DFT results

We ran PBEsol0 on monoclinic Cs4ZnCdSb2H2 [No. 6] (+0.5% strain applied along the [001] axis) and found that its calculated band gap is 2.51 eV.
We ran optB88-vdW on tetragonal BaCu2SnGe [No. 107] and found that its electronic DOS in a window of about ±0.2 eV centered on the Fermi energy is 0.392 states/eV per atom.
We ran PET-OMat-S (machine-learned potential) on rhombohedral TiTa2CrN4 [No. 160] and found that its minimum optical phonon frequency ω_min at the Γ point (imaginary modes negative) is 89.49 cm⁻¹.
We ran DFT (PBEsol) on orthorhombic Au2AlInS4 [No. 17] and found that its enthalpy of formation is -0.44 eV atom⁻¹.
When hexagonal KNbS2 [No. 187] is calculated with DFT-LDA, the calculated minimum direct band gap is 1.332 eV.
When orthorhombic Hf2Pt3Ni3 [No. 47] is calculated with optB88-vdW, the electronic DOS in a window of about ±0.2 eV centered on the Fermi energy is 0.255 states/eV per atom.
When rhombohedral AuSnBi [No. 166] is calculated with r2SCAN+D3(BJ), the crystal density is 10.83 g/cm^3, the mean nearest-neighbor separation is 2.858 Å, the cell parameter a is 4.589 Å and the average distance from the Au site to its 7 nearest neighbors is 2.903 Å.
When cubic FeW3 [No. 225] is calculated with DFT-LDA, the enthalpy of formation is 0.16 eV atom⁻¹.
We ran r2SCAN meta-GGA on Zr2HfPdSi4 [Pm] (+1.2% uniaxial strain along [100]) and found that its volume is 17.2 A^3/atom.
We ran r2SCAN meta-GGA on tetragonal CsAuBr3 perovskite (biaxially strained by -1.6% in the (001) plane) and found that its average electron effective mass is 0.15 m_0.
We ran SevenNet-0+D3(BJ) (machine-learned potential) on Sc4InAl2N7 [R-3m] (at 4.5 GPa) and found that its volume is 10.3 A^3/atom.
In experiments on unstrained VPt3 (I4/mmm), a = 3.839, c = 7.796 Å (diffraction). We ran r2SCAN meta-GGA on TiAl3-type VPt3 (biaxially strained by -0.75% in the (100) plane) and found that its lattice constant c is 7.852 Å, its crystal density is 18.01 g/cm^3, its mean nearest-neighbor separation is 2.733 Å, its shortest Pt nearest-neighbour distance is 2.733 Å, its maximum first-shell Pt–neighbour separation r_max is 2.771 Å and its strain perpendicular to the (100) plane is 0.829 %.
When monoclinic Hg3SeTe2 [No. 9] is calculated with PET-MAD-S 1.6+D3(BJ) (machine-learned potential), the volume is 32.9 A^3/atom.
We ran DFT (PBEsol) on tetragonal BaNa2HfSe4 [No. 121] and found that its volume is 29.2 A^3/atom.
When hexagonal WSSe [No. 187] (biaxially strained by -0.5% in the (0001) plane) is calculated with DFT-LDA, the average electron effective mass is 0.42 m_0.
When hexagonal AgHgAl2O4 [No. 187] is calculated with DFT-LDA, the enthalpy of formation is -2.27 eV atom⁻¹.
We ran PET-OMat-S (machine-learned potential) on rhombohedral SmInTe2 [No. 166] and found that its volume is 35.4 A^3/atom.
When tetragonal LuMn2Sn2 [No. 139] is calculated with MACE-MPA-0 (machine-learned potential) (remark: not the ground state; doubtful: it relaxed to a cell whose proportions differ from the given one's by over 8%), the volume is 20.3 A^3/atom.
We ran r2SCAN meta-GGA on monoclinic H8Fe3P2O12 [No. 14] and found that its minimum optical phonon frequency ω_min at the Γ point (imaginary modes negative) is 77.53 cm⁻¹.
When trigonal Sr3RuFe2O9 [No. 164] is calculated with HSE06 hybrid DFT, the largest single-site spin moment (m_max) is 3.930 Bohr magnetons.
We ran r2SCAN+rVV10 on TiNi2Si6 [P-3m1] and found that its calculated band gap is 0.00 eV.
As measured, AlN (zincblende, F-43m) at ambient pressure has a band gap of 5.34 eV. We ran evGW0@r2SCAN on zinc-blende AlN (under an applied pressure of 3 GPa) and found that its calculated band gap is 5.28 eV.
When tetragonal LaZr2Ir2 [No. 139] is calculated with BEEF-vdW, the electronic DOS in a window of about ±0.2 eV centered on the Fermi energy is 0.804 states/eV per atom.
We ran HSE06 hybrid DFT on tetragonal Ni4BGe [No. 123] (constrained to the Ni4BSi lattice) and found that its electronic DOS in a window of about ±0.2 eV centered on the Fermi energy is 0.166 states/eV per atom.